ordered ZnIn1.5Ga4.5 (Immm, No. 71) | r2SCAN | cell volume per atom 19 Å³ per atom
AgF6NaRb2 (Fm-3m, No. 225) | r2SCAN | cell volume per atom 16 Å³ per atom
Cu2Au4Ge (Cmmm) | r2SCAN | cell volume per atom 16 Å³ per atom
AgAl3Ge2Mg3 (P-62m, No. 189) | r2SCAN | cell volume per atom 18 Å³ per atom
Ce2Te7O17Br2 (P2/c) | r2SCAN | cell volume per atom 18 Å³ per atom [observed: volume 17.67 Å³/atom (100 K, diffraction)]
LaNi2Zn3 (P6/mmm, No. 191) | r2SCAN | cell volume per atom 16 Å³ per atom
MgO6RuYb2 (R-3, No. 148) | r2SCAN | cell volume per atom 12 Å³ per atom
AgBi2GeTe4 (P2/m) | r2SCAN+rVV10 | cell volume per atom 29 Å³ per atom
Ag3F6Ge (Pnnm, No. 58) | r2SCAN | cell volume per atom 14 Å³ per atom
Ba2Ga2Sn3 (C2/m) | r2SCAN | cell volume per atom 31 Å³ per atom
Ag2CuZn6 (Cmmm, No. 65) | r2SCAN | cell volume per atom 15 Å³ per atom
Bi2Cl9Fr3 (P-3m1, No. 164) | r2SCAN+rVV10 | cell volume per atom 34 Å³ per atom
Cs4PbSnZn2 (Amm2, No. 38) | r2SCAN | cell volume per atom 45 Å³ per atom
C18H10N2O (P-1) | r2SCAN+rVV10 | cell volume per atom 10 Å³ per atom
Rb2Mg2S3 (C2/m) | r2SCAN+rVV10 | cell volume per atom 27 Å³ per atom
Fe3Rh3Si2 (R3m, No. 160) | r2SCAN | cell volume per atom 13 Å³ per atom